Simulation summary

HfZrO (#14), (1 2 2̄) slab / DFT-r2SCAN / work function 3.39 eV
KNa₂AgAu₂Se₃ (#12) / r²SCANh, of the electrons alone, at long wavelengths / birefringence 0.541 / refractive index 2.118
Sc₃ON (#148), (101̄0) slab / DFT-r2SCAN / surface energy 1.42 J/m²
Pd₅TlAs (#123), (0 0 1) slab / DFT-r2SCAN / surface energy 1.18 J/m²
FePtSb₆ (#12), (0 1 0) slab, non-spin-polarized / DFT-r2SCAN (remark: may be polar) / surface energy 0.88 J/m²
kappa-Ga₂O₃ (#33) / DFT-r2SCAN / hydrostatic piezoelectric coefficient 1.1 pC/N / least principal strain coefficient in a field along the polar axis -3.6 pC/N / largest piezoelectric shear coefficient 15.3 pC/N / largest coupling of a shear thickness vibration 7.2 %
AuSbTe₃ (#160) / r²SCAN+D4 / density 8.35 g/cm³ / energy above competing phases 66 meV/atom / states at Fermi level 0.60 per eV per atom
LiNbZn₆ (#225) / DFT-r2SCAN / theoretical band gap 0.00 eV
ZnCl2 (P42/nmc) / HSE06+D3 / theoretical band gap 5.38 eV
Ag₂InGaTe₄ (#82), temperature: 300 / Boltzmann equation in PET-MAD, on a structure that the potential relaxed and DFT didn't / share of the lattice thermal conductivity that is tunnelling between modes at 300 K by the Boltzmann equation in a learned potential 3.86 % / share of the heat-carrying phonons' scattering that is by four-phonon collisions at 300 K by the Boltzmann equation in a learned potential 23.2 % / free path beyond which half of the heat is carried at 300 K by the Boltzmann equation in a learned potential 129.5 nm / lattice thermal conductivity along a at 300 K by the Boltzmann equation in a learned potential 1.99 W/(m K) / lattice thermal conductivity along b at 300 K by the Boltzmann equation in a learned potential 1.99 W/(m K) / lattice thermal conductivity along c at 300 K by the Boltzmann equation in a learned potential 1.94 W/(m K)
TaW₂N (#129) / DFT-r2SCAN (remark: with spin-orbit coupling) / energy above competing phases 71 meV/atom
CsAsO₃ (#114) / DFT-r2SCAN / energy of formation -1.66 eV per atom
Sb6Te13 (P-3m1), element: Te / r²SCAN, initial state alone / mean initial-state estimate of the Te 3d5/2 binding energy 572.15 eV / range of the initial-state estimates of Te 3d5/2 over the sites 1.92 eV
Tl₅SrTiNbSe₈ (#4) / r²SCAN+rVV10 / net moment 0.00 μB per atom
Ta3S2 (Aem2) / DFT-r2SCAN / shear modulus 76 GPa / Young's modulus 191 GPa
PbGeF₆ (#148) / DFT-r2SCAN / density 6.50 g/cm³ / energy above competing phases -77 meV/atom / cohesive energy 4.18 eV/atom
CsPt₄HgAs (#65) / DFT-r2SCAN (remark: the magnetic order is undecided) / largest atomic moment 0.13 μB / magnetisation 0.02 T / size of the spin polarisation at Fermi level 7 % / lead of parallel spins over the best other order 1 meV per magnetic atom
LiInSb₂ (#29) / DFT-HSE06 / theoretical band gap 0.26 eV
Zr2Al5Si (C2/m) / DFT-r2SCAN / energy of formation -0.51 eV per atom
antiperovskite Sr₃SbN (#221), temperature: 600, bands: hse06, carriers: holes, doping: 19 / AMSET without the carriers' screening of phonons (r²SCAN's bands fitted to HSE06's, with spin-orbit coupling) / mobility of holes at 600 K by AMSET 24 cm²/(V s) / mobility of holes at 600 K by AMSET along the second-best axis 24 cm²/(V s) / share of polar phonons in the pure crystal's scattering of holes at 600 K 99 % / rate at which polar phonons scatter holes in the pure crystal at 600 K 187.0 per ps / mobility with 10¹⁹ holes per cm³ at 600 K by AMSET 22 cm²/(V s) / conductivity with 10¹⁹ holes per cm³ at 600 K by AMSET 35 S/cm
K₂NiF₆ (#164), temperature: 300 / Boltzmann equation in r²SCAN / mean lattice thermal conductivity in r2SCAN at 300 K 0.93 W/(m K) / lattice thermal conductivity in its worst direction at 300 K by the Boltzmann equation in r2SCAN 0.77 W/(m K) / ratio of the best direction's lattice thermal conductivity to the worst's at 300 K by the Boltzmann equation in r2SCAN 1.31 / mean width of the phonons, as a share of their frequency, at 300 K by the Boltzmann equation in r2SCAN 7.80 % / share of the lattice thermal conductivity that is tunnelling between modes at 300 K by the Boltzmann equation in r2SCAN 27.00 %
CuCdMnPtO₆ (#51), temperature: 300 / r²SCAN+rVV10 (remark: without scattering by spins) / lattice thermal conductivity in its best direction at 300 K by the Boltzmann equation in r2SCAN 28.27 W/(m K) / mean lattice thermal conductivity with one isotope of each element at 300 K by the Boltzmann equation in r2SCAN 18.89 W/(m K) / lattice thermal conductivity along a at 300 K by the Boltzmann equation in r2SCAN 15.49 W/(m K) / lattice thermal conductivity along b at 300 K by the Boltzmann equation in r2SCAN 28.27 W/(m K) / lattice thermal conductivity along c at 300 K by the Boltzmann equation in r2SCAN 11.88 W/(m K)
Cu3TaTe4 (P-42m), (001) surface / DFT-r2SCAN / surface energy 0.05 J/m²
MgAl₂SiN₄ (#31), temperature: 300 / DFT-HSE06 / lattice thermal conductivity in its best direction at 300 K by the Boltzmann equation in HSE06 107.69 W/(m K) / mean lattice thermal conductivity with one isotope of each element at 300 K by the Boltzmann equation in HSE06 107.72 W/(m K) / share of the heat-carrying phonons' scattering that is by four-phonon collisions at 300 K by the Boltzmann equation in HSE06 2.1 % / free path beyond which half of the heat is carried at 300 K by the Boltzmann equation in HSE06 263.0 nm / lattice thermal conductivity along a at 300 K by the Boltzmann equation in HSE06 99.87 W/(m K) / lattice thermal conductivity along b at 300 K by the Boltzmann equation in HSE06 101.96 W/(m K)
MgNiO₂ (#123), temperature: 300 / Boltzmann equation in PET-OMat, on a structure that the potential relaxed and DFT didn't / share of the lattice thermal conductivity that is tunnelling between modes at 300 K by the Boltzmann equation in a learned potential 2.00 % / share of the heat-carrying phonons' scattering that is by four-phonon collisions at 300 K by the Boltzmann equation in a learned potential 5.0 % / free path beyond which half of the heat is carried at 300 K by the Boltzmann equation in a learned potential 145.5 nm / lattice thermal conductivity along a at 300 K by the Boltzmann equation in a learned potential 23.90 W/(m K) / lattice thermal conductivity along b at 300 K by the Boltzmann equation in a learned potential 23.90 W/(m K) / lattice thermal conductivity along c at 300 K by the Boltzmann equation in a learned potential 22.43 W/(m K)
Pb₅Cu₂Se₆ (#99) / DFT-HSE06 / birefringence at 248 nm on HSE06's bands 0.472 / refractive index at 248 nm on HSE06's bands 1.60
Al₂WO₆ (#136) / r²SCAN+U with the gap of HSE06, with independent particles / film's extinction coefficient k at 193 nm 1.03 / film's refractive index n at 193 nm 1.42
HgThTeO₆ (#19) / DFT-PBEsol / bulk modulus 110 GPa
Ba₂CaBi₂ (#36), temperature: 300 / Boltzmann equation in r²SCAN+rVV10 / mean lattice thermal conductivity in r2SCAN with dispersion forces at 300 K 1.05 W/(m K) / lattice thermal conductivity in its worst direction at 300 K by the Boltzmann equation in r2SCAN 0.89 W/(m K) / ratio of the best direction's lattice thermal conductivity to the worst's at 300 K by the Boltzmann equation in r2SCAN 1.45 / mean width of the phonons, as a share of their frequency, at 300 K by the Boltzmann equation in r2SCAN 1.50 % / share of the lattice thermal conductivity that is tunnelling between modes at 300 K by the Boltzmann equation in r2SCAN 6.00 %
TiSe (#186) / DFT-HSE06 / volume 25.1 Å³ per atom [observed: TiSe (P63/mmc): volume 17.06 Å³/atom (diffraction)]
LiNiAsO₄ (#62) / r²SCAN+U / bulk modulus 101 GPa
BAsO₃ (#33) / DFT-r2SCAN / density 2.80 g/cm³ / energy above competing phases 25 meV/atom / cohesive energy 5.40 eV/atom